LaScNiP2 (P6_3mc) by hybrid DFT (HSE06) -> calculated least direct gap 0.50 eV, calculated band gap with spin-orbit coupling 0.07 eV, calculated least direct gap with spin-orbit coupling 0.49 eV
Rb2CrI2Cl2 (Cmce) by hybrid DFT (HSE06) -> calculated least direct gap 2.89 eV, calculated band gap with spin-orbit coupling 2.88 eV
NaCaLaCl6 (P-31c) by hybrid DFT (HSE06) -> calculated least direct gap 6.31 eV, calculated band gap with spin-orbit coupling 6.09 eV
double perovskite Ca2ScSbO6 by hybrid DFT (HSE06) -> calculated least direct gap 5.98 eV, calculated band gap with spin-orbit coupling 5.79 eV, calculated least direct gap with spin-orbit coupling 5.98 eV
Rb2NiO2 (I4/mmm) by GW (G0W0@r2SCAN) -> calculated least direct gap 4.20 eV, calculated band gap with spin-orbit coupling 4.10 eV, quasiparticle weight at valence top 0.72, quasiparticle weight at conduction bottom 0.69
Ag2AuV3S6 (P-62m) by hybrid DFT (HSE06) -> calculated least direct gap 0.39 eV
NaV2O4 (C2/c) by r2SCAN+U -> calculated least direct gap 0.48 eV
K3NO4 (Pnma) by hybrid DFT (HSE06) -> calculated least direct gap 5.63 eV, calculated band gap with spin-orbit coupling 5.63 eV
K2CuP2O7 (Pnma) by hybrid DFT (HSE06) -> calculated least direct gap 4.34 eV
Rb2PrErTe4 (P2/m) by hybrid DFT (HSE06) (remark: 4f levels left out) -> calculated least direct gap 1.89 eV, calculated band gap with spin-orbit coupling 1.59 eV, calculated least direct gap with spin-orbit coupling 1.59 eV
SrMnN2 (Cmce) by hybrid DFT (HSE06) -> calculated least direct gap 1.18 eV
LaPr2N3 (Immm) by hybrid DFT (HSE06) (remark: 4f levels left out) -> calculated least direct gap 0.67 eV
KSbB2O6 (Cc) by hybrid DFT (HSE06) -> calculated least direct gap 5.24 eV, calculated band gap with spin-orbit coupling 5.03 eV, calculated least direct gap with spin-orbit coupling 5.24 eV
Ba2MgMo4(P2O7)4 (P1) by hybrid DFT (HSE06) -> calculated least direct gap 2.77 eV
TlPb2YCl8 (P2/m) by hybrid DFT (HSE06) -> calculated least direct gap 4.40 eV, calculated band gap with spin-orbit coupling 3.46 eV, calculated least direct gap with spin-orbit coupling 3.86 eV
GaS (R3m) by hybrid DFT (HSE06) -> calculated least direct gap 2.73 eV, calculated band gap with spin-orbit coupling 2.33 eV [lab value: GaS (3-layer polytype, R3m): band gap 2.53 eV (nanostructure, optical); GaS (hexagonal, P63/mmc): smallest direct gap 3.05 eV]
GeHTe (P-1) by hybrid DFT (HSE06) -> calculated least direct gap 0.63 eV, calculated band gap with spin-orbit coupling 0.35 eV, calculated least direct gap with spin-orbit coupling 0.61 eV
AgIn5S8 (C2) by hybrid DFT (HSE06) -> calculated least direct gap 1.60 eV, calculated band gap with spin-orbit coupling 1.60 eV [lab value: AgIn5S8 (alloy, Fd-3m): band gap 1.84 eV (ellipsometry)]
K2Sc2PaS6 (C2/m) by hybrid DFT (HSE06) -> calculated least direct gap 1.65 eV
MoP2O7 (P2_1/c) by hybrid DFT (HSE06) -> calculated least direct gap 1.93 eV
NaBiSeS (R3m) by hybrid DFT (HSE06) -> calculated least direct gap 2.06 eV, calculated band gap with spin-orbit coupling 1.26 eV, calculated least direct gap with spin-orbit coupling 1.40 eV
LiLa4AgO8 (Cmmm) by hybrid DFT (HSE06) -> calculated least direct gap 2.40 eV, calculated band gap with spin-orbit coupling 2.16 eV
Cs3OsH7 (Fmm2) by hybrid DFT (HSE06) -> calculated least direct gap 3.38 eV, calculated band gap with spin-orbit coupling 3.23 eV, calculated least direct gap with spin-orbit coupling 3.23 eV
Ba2ZrTe4 (P21/m) by hybrid DFT (HSE06) -> calculated least direct gap 1.97 eV, calculated band gap with spin-orbit coupling 1.89 eV, calculated least direct gap with spin-orbit coupling 1.89 eV
K2PbBe2F8 (R-3m) by GW (G0W0@r2SCAN) -> calculated least direct gap 9.54 eV, quasiparticle weight at valence top 0.83, quasiparticle weight at conduction bottom 0.87, calculated band gap with spin-orbit coupling 8.75 eV, calculated least direct gap with spin-orbit coupling 8.85 eV
RbLi2SbS4 (I-42m) by hybrid DFT (HSE06) -> calculated least direct gap 3.29 eV, calculated band gap with spin-orbit coupling 3.29 eV, calculated least direct gap with spin-orbit coupling 3.29 eV
Tl2DyBiSe4 (P2/m) by hybrid DFT (HSE06) (remark: 4f levels left out) -> calculated least direct gap 1.57 eV
Se2F (P1) by hybrid DFT (HSE06) -> calculated least direct gap 1.88 eV, calculated band gap with spin-orbit coupling 1.81 eV
BeV2O6 (C2/c) by DFT (r2SCAN) -> calculated least direct gap 2.93 eV
Tl2InPaCl8 (P2/m) by r2SCAN+rVV10 -> calculated least direct gap 0.95 eV, calculated band gap with spin-orbit coupling 0.84 eV
Cs2AgSb (Cmcm) by hybrid DFT (HSE06) -> calculated least direct gap 1.76 eV, calculated band gap with spin-orbit coupling 1.73 eV, calculated least direct gap with spin-orbit coupling 1.74 eV
Sr5Sn2Te2 (Cmce) by hybrid DFT (HSE06) -> calculated least direct gap 1.33 eV, calculated band gap with spin-orbit coupling 1.28 eV, calculated least direct gap with spin-orbit coupling 1.31 eV